{"compound": "rhombohedral La2CrNiO6", "space_group": "R-3", "method": "PET-OMat-S (machine-learned potential)", "volume [Å^3/atom]": 12.1}
{"compound": "RbHgInF6", "space_group": "P312", "method": "GGA-PBEsol", "volume [Å^3/atom]": 19.7}
{"compound": "AuBPAs", "space_group": "Pmm2", "method": "rev-vdW-DF2", "volume [Å^3/atom]": 16.6}
{"compound": "orthorhombic Rb2AuBi", "space_group": "Cmcm", "method": "r2SCAN+SOC", "volume [Å^3/atom]": 39.6}
{"compound": "tetragonal Cd2HgZnSe4", "space_group": "P-4m2", "method": "GGA-PBEsol", "volume [Å^3/atom]": 26.8}
{"compound": "A15 Mo3Si", "space_group": "Pm-3n", "method": "HSE12s+SOC", "volume [Å^3/atom]": 14.3, "expt.": "volume = 14.64 Å³/atom (diffraction)"}
{"compound": "tetragonal Ta2Se", "space_group": "P4/nmm", "system": "-1.6% [110] uniaxial strain", "method": "rVV10", "volume [Å^3/atom]": 19.6, "expt.": "unstrained Ta2Se (P4/nmm): volume = 18.67 Å³/atom (diffraction)"}
{"compound": "fluorite-type SrCl2", "space_group": "Fm-3m", "method": "MACE-MPA-0+D3(BJ) (machine-learned potential)", "volume [Å^3/atom]": 28.1, "expt.": "volume = 28.30 Å³/atom (diffraction)"}